Formula; Space group; System; Method; Calculated minimum direct band gap [eV]; lab value
AlGaIn2P4; R3m; +2.4% uniaxial deformation along [11-20]; DFT-PBE; 0.678; -
InN3Sc2; P-3m1; +2.4% [0001]/[1-100] shear strain; hybrid DFT (HSE06); 2.197; -
gray selenium (Se); -; under biaxial strain of +1.6% in the (0001) plane; r2SCAN+D3(BJ); 0.908; unstrained Se (P3221): smallest direct gap = 1.95 eV (at an unstated temperature)
HfO8Si2Sn; Imm2; under biaxial strain of +1.6% in the (001) plane; HSE06@PBE; 4.752; -
tungsten triselenide (WSe3); P4/ncc; under biaxial strain of -1.5% in the (001) plane; HSE06@PBE; 0.776; -
AgCl2Na; P4/mmm; -; HSE06@PBE; 4.642; -
Mg3Cd2O5; Immm; -; DFT-PBE; 1.936; -
Hg3Pb2SeTe4; Imm2; -; hybrid DFT (HSE06); 1.221; -